DFT results

- TaTiCN [R3m]: PBE (remark: doubtful: it includes the strain energy of another functional's geometry) enthalpy of formation -1.12 eV atom⁻¹
- orthorhombic Ag₃Sb [Pmmn]: MACE-MPA-0 (machine-learned potential) enthalpy of formation 0.02 eV atom⁻¹ [lab value: formation enthalpy 1.13 kJ/mol (powder, EMF of galvanic cells)]
- Zn7SSe6 [Imm2]: PET-OMAD-S (machine-learned potential) enthalpy of formation -0.69 eV atom⁻¹
- Pb2CGe [R3m]: PBE enthalpy of formation 0.99 eV atom⁻¹
- tetragonal CaF₂ [P4/mmm]: vdW-DF enthalpy of formation -4.15 eV atom⁻¹ [lab value: CaF2 (fluorite, Fm-3m): formation enthalpy -1219.6 kJ/mol (298.15 K)]
- ZrMoSe₂Te₂, atomically thin sheet: PBEsol enthalpy of formation -0.62 eV atom⁻¹
- trigonal Pt₂Pd₃Ge₂V₃ [P3m1]: PBEsol enthalpy of formation 0.01 eV atom⁻¹
- Ti3Se4Te2 [P-3m1]: r2SCAN (remark: doubtful: it includes the strain energy of another functional's geometry) enthalpy of formation -1.10 eV atom⁻¹